DFT-PBE predicts that Ti2Nb5 in C2/m (-2% biaxial strain in the (001) plane) has an average DOS within approximately ±0.2 eV of the Fermi level of 1.549 states/eV per atom, an elastic strain energy of 9.008 meV atom⁻¹ and a mean in-plane stress σ∥ (positive = tensile) of -4.095 GPa. rev-vdW-DF2 gives NbWS3Te in P3m1 (-2% biaxial strain in the (0001) plane) an average DOS within approximately ±0.2 eV of the Fermi level of 0.424 states/eV per atom. DFT-PBEsol gives InScO3 in Pm-3m (on the lattice of InAlO3) an average DOS within approximately ±0.2 eV of the Fermi level of 0.324 states/eV per atom. PBE+D3 gives LiCu in R-3m an average DOS within approximately ±0.2 eV of the Fermi level of 0.327 states/eV per atom. DFT-PBE predicts that AuIn2Sn2 in C2/c (+3.6% uniaxial strain along [001]) has an average DOS within approximately ±0.2 eV of the Fermi level of 0.495 states/eV per atom and a uniaxial stress (+ tensile, − compressive) of 1.301 GPa. DFT-PBE predicts that rhombohedral Sb in R-3m (+0.75% biaxial strain in the (11-20) plane) (remark: doubtful: the k-mesh, or the interpolation on it, may be too coarse) has an average DOS within approximately ±0.2 eV of the Fermi level of 0.070 states/eV per atom. DFT-PBE predicts that L12 Pd3Fe in Pm-3m has an average DOS within approximately ±0.2 eV of the Fermi level of 0.915 states/eV per atom, an avg. Fermi velocity vF of 2.941 10⁵ m/s, a spin polarisation near the Fermi level of -50.34 %, a Hill shear modulus of 66.47 GPa, an E_Hill of 176.3 GPa and an elastic tensor component C11 of 223.7 GPa. In experiments on it, the C11 is 206 GPa (L12 ordered (Cu3Au type), 80 K). DFT-PBE gives Te in Pm-3m (+3% shear strain between [110] and [001]) (remark: doubtful: the differences between the cells may be largely numerical noise or rounding) an average DOS within approximately ±0.2 eV of the Fermi level of 0.597 states/eV per atom. DFT-r2SCAN gives Ni3Cu3Sn2 in Pm an average DOS within approximately ±0.2 eV of the Fermi level of 0.452 states/eV per atom. DFT-PBE gives ordered Ta0.5Nb0.5Co3 in P4/mmm (-2.4% biaxial strain in the (100) plane) an average DOS within approximately ±0.2 eV of the Fermi level of 1.029 states/eV per atom, an elastic strain energy of 18.50 meV atom⁻¹ and a mean in-plane stress σ∥ (positive = tensile) of -10.30 GPa. DFT-r2SCAN gives gamma-molybdenum monocarbide in P-6m2 (+1% uniaxial strain along [0001], other dimensions held) an average DOS within approximately ±0.2 eV of the Fermi level of 0.200 states/eV per atom, an avg. Fermi velocity vF of 5.635 10⁵ m/s, an elastic strain energy of 2.610 meV atom⁻¹ and a uniaxial stress (+ tensile, − compressive) of 8.508 GPa. PBE+D3(BJ) predicts that BeGeBi2 in P3m1 has an average DOS within approximately ±0.2 eV of the Fermi level of 0.178 states/eV per atom and an avg. Fermi velocity vF of 5.102 10⁵ m/s.